Lattice constant a: theory against experiment

UAsSe (P4/nmm)
- calculated, DFT-PBEsol: 3.918 Å
- expt.: 3.981 Å (PbFCl type, X-ray diffraction)
- expt.: 3.962 Å (ZrSiS type)

Y3CuGeSe7 (P63)
- calculated, DFT (r2SCAN): 10.27 Å
- calculated, hybrid DFT (HSE06): 10.28 Å
- expt.: 10.237 Å (hexagonal)

double perovskite Ba2InSbO6
- calculated, DFT (r2SCAN): 8.296 Å
- expt.: 8.269 Å (cubic, doubled cell)

half-Heusler DyPdBi
- calculated, DFT-PBEsol: 6.648 Å
- expt.: 6.634 Å (300 K, powder X-ray diffraction)
- expt.: 6.63 Å (half-Heusler, MgAgAs-type (C1b), powder X-ray diffraction)

TmNi2P2 (I4/mmm)
- calculated, DFT-PBEsol: 3.805 Å
- expt.: 3.823 Å

Li2O (Fm-3m)
- calculated, DFT-PBEsol: 4.585 Å
- calculated, DFT-PBE: 4.627 Å
- calculated, DFT (r2SCAN): 4.573 Å
- calculated, r²SCAN+rVV10: 4.562 Å
- calculated, DFT (LDA): 4.493 Å
- expt.: 4.628 Å (antifluorite)
- expt.: 4.63 Å (cF12)

berlinite AlPO4 (P3221)
- calculated, DFT-PBE: 5.058 Å
- expt.: 4.942 Å (berlinite (α-quartz type), 298 K, X-ray diffraction)
- expt.: 4.943 Å (berlinite)
- expt.: 4.92 Å (C8, quartz type, form stable below 800 C)
- expt.: 4.943 Å (berlinite (trigonal))

B2 ScCu
- calculated, DFT-PBE: 3.259 Å
- calculated, DFT (LDA): 3.166 Å
- calculated, DFT-PBEsol: 3.211 Å
- calculated, vdW-DF-cx: 3.217 Å
- calculated, hybrid DFT (HSE06): 3.266 Å
- expt.: 3.257 Å (experimental lattice constant quoted from earlier work)
- expt.: 3.256 Å (diffraction)